Crystal; Space group; experimental value; Functional; Result
CdGeN2; No. 33; -; r2SCAN; "lattice thermal conductivity along the a axis at 300 K from the Boltzmann transport equation with r2SCAN 23.31 W/m·K; b-axis κl at T = 300 K obtained by solving the BTE with the r²SCAN functional 27.22 W/m·K; c-axis κ_lat at 300 K from first-principles Boltzmann transport (r²SCAN) 27.40 W/m·K; Λ50 at 300 K (phonon BTE, r2SCAN) 489.0 nm; isotropic average of the lattice thermal conductivity tensor at 300 K without isotopic disorder (phonon Boltzmann equation, r2SCAN meta-GGA) 26.85 W/m·K; 4-phonon to total scattering rate ratio for heat-carrying modes (phonon BTE, r2SCAN, 300 K) 4.0 %"
AgGaO2; Pna21; -; r2SCAN; "lattice thermal conductivity along the a axis at 300 K from the Boltzmann transport equation with r2SCAN 0.74 W/m·K; b-axis κl at T = 300 K obtained by solving the BTE with the r²SCAN functional 0.99 W/m·K; c-axis κ_lat at 300 K from first-principles Boltzmann transport (r²SCAN) 0.85 W/m·K; Λ50 at 300 K (phonon BTE, r2SCAN) 2.0 nm; isotropic average of the lattice thermal conductivity tensor at 300 K without isotopic disorder (phonon Boltzmann equation, r2SCAN meta-GGA) 0.86 W/m·K; 4-phonon to total scattering rate ratio for heat-carrying modes (phonon BTE, r2SCAN, 300 K) 32.5 %"
GaS; No. 160; GaS (P63/mmc): thermal conductivity = 10 W/(m K) (single crystal, in the basal plane, 295 K, steady-state heat flow); r²SCAN+D4; "lattice thermal conductivity along the a axis at 300 K from the Boltzmann transport equation with r2SCAN 40.69 W/m·K; b-axis κl at T = 300 K obtained by solving the BTE with the r²SCAN functional 40.69 W/m·K; c-axis κ_lat at 300 K from first-principles Boltzmann transport (r²SCAN) 2.43 W/m·K; 4-phonon to total scattering rate ratio for heat-carrying modes (phonon BTE, r2SCAN, 300 K) 10.7 %; Λ50 at 300 K (phonon BTE, r2SCAN) 125.9 nm; isotropic average of the lattice thermal conductivity tensor at 300 K without isotopic disorder (phonon Boltzmann equation, r2SCAN meta-GGA) 30.08 W/m·K"
GaGeSe; R-3m; -; r²SCAN+rVV10; "lattice thermal conductivity along the a axis at 300 K from the Boltzmann transport equation with r2SCAN 19.70 W/m·K; b-axis κl at T = 300 K obtained by solving the BTE with the r²SCAN functional 19.70 W/m·K; c-axis κ_lat at 300 K from first-principles Boltzmann transport (r²SCAN) 2.19 W/m·K; Λ50 at 300 K (phonon BTE, r2SCAN) 94.0 nm; isotropic average of the lattice thermal conductivity tensor at 300 K without isotopic disorder (phonon Boltzmann equation, r2SCAN meta-GGA) 14.65 W/m·K; 4-phonon to total scattering rate ratio for heat-carrying modes (phonon BTE, r2SCAN, 300 K) 6.8 %"
Sc2OSe2; No. 12; -; r2SCAN; "lattice thermal conductivity along the a axis at 300 K from the Boltzmann transport equation with r2SCAN 5.95 W/m·K; b-axis κl at T = 300 K obtained by solving the BTE with the r²SCAN functional 10.74 W/m·K; c-axis κ_lat at 300 K from first-principles Boltzmann transport (r²SCAN) 4.29 W/m·K; Λ50 at 300 K (phonon BTE, r2SCAN) 34.9 nm; isotropic average of the lattice thermal conductivity tensor at 300 K without isotopic disorder (phonon Boltzmann equation, r2SCAN meta-GGA) 7.29 W/m·K; 4-phonon to total scattering rate ratio for heat-carrying modes (phonon BTE, r2SCAN, 300 K) 7.4 %"
MgGa2GeN4; No. 121; -; r2SCAN; "lattice thermal conductivity along the a axis at 300 K from the Boltzmann transport equation with r2SCAN 89.19 W/m·K; b-axis κl at T = 300 K obtained by solving the BTE with the r²SCAN functional 89.19 W/m·K; c-axis κ_lat at 300 K from first-principles Boltzmann transport (r²SCAN) 89.60 W/m·K; Λ50 at 300 K (phonon BTE, r2SCAN) 316.2 nm; isotropic average of the lattice thermal conductivity tensor at 300 K without isotopic disorder (phonon Boltzmann equation, r2SCAN meta-GGA) 97.18 W/m·K; 4-phonon to total scattering rate ratio for heat-carrying modes (phonon BTE, r2SCAN, 300 K) 2.2 %"
Hg2PbSiP4; I-4; -; r2SCAN; "lattice thermal conductivity along the a axis at 300 K from the Boltzmann transport equation with r2SCAN 1.87 W/m·K; b-axis κl at T = 300 K obtained by solving the BTE with the r²SCAN functional 1.87 W/m·K; c-axis κ_lat at 300 K from first-principles Boltzmann transport (r²SCAN) 1.48 W/m·K; Λ50 at 300 K (phonon BTE, r2SCAN) 88.5 nm; isotropic average of the lattice thermal conductivity tensor at 300 K without isotopic disorder (phonon Boltzmann equation, r2SCAN meta-GGA) 1.75 W/m·K; 4-phonon to total scattering rate ratio for heat-carrying modes (phonon BTE, r2SCAN, 300 K) 25.0 %"
Li3AgS2; No. 72; -; r²SCAN+rVV10; "lattice thermal conductivity along the a axis at 300 K from the Boltzmann transport equation with r2SCAN 2.60 W/m·K; b-axis κl at T = 300 K obtained by solving the BTE with the r²SCAN functional 2.17 W/m·K; c-axis κ_lat at 300 K from first-principles Boltzmann transport (r²SCAN) 3.51 W/m·K; Λ50 at 300 K (phonon BTE, r2SCAN) 21.0 nm; isotropic average of the lattice thermal conductivity tensor at 300 K without isotopic disorder (phonon Boltzmann equation, r2SCAN meta-GGA) 2.80 W/m·K; 4-phonon to total scattering rate ratio for heat-carrying modes (phonon BTE, r2SCAN, 300 K) 19.3 %"